First-principles data

* CoAl2O4 [Fd-3m], (100) surface: DFT-r2SCAN ionization energy 4.58 eV
* Tl2HgSiSe4 [I-42m]: AFQMC on cohesion (against r2SCAN) correction by AFQMC to the cohesive energy 0.12 eV per atom
* Ag2Ga2Se3S [C2, monoclinic], start: HSE06: G0W0 from HSE06 least direct gap by G0W0 from HSE06 1.99 eV, excess of the least direct gap over the band gap by G0W0 from HSE06 0.00 eV
* Mg5Se4S [R-3m, rhombohedral]: r2SCAN+rVV10 net magnetic moment 0.00 μB/atom
* Mn3Pd5 [Cmmm, orthorhombic]: revTPSS net magnetic moment 0.50 μB/atom
* cubic SrF2: diffusion Monte Carlo on cohesion (with LDA's fixed nodes, against r2SCAN) correction by diffusion Monte Carlo to the cohesive energy -0.03 eV per atom
* BeGeAsP [Cc, monoclinic]: AFQMC on the volume (with the RPA's size correction) bulk modulus by AFQMC 89.6 GPa, volume by AFQMC 18.48 Å³ per atom, correction by AFQMC to the volume -0.5 %
* FeAlO3 [R-3, rhombohedral]: r2SCAN+U volume 9.4 Å³/atom; vs experiment: FeAlO3 (Pna21): volume = 9.85 Å³/atom (298 K, diffraction)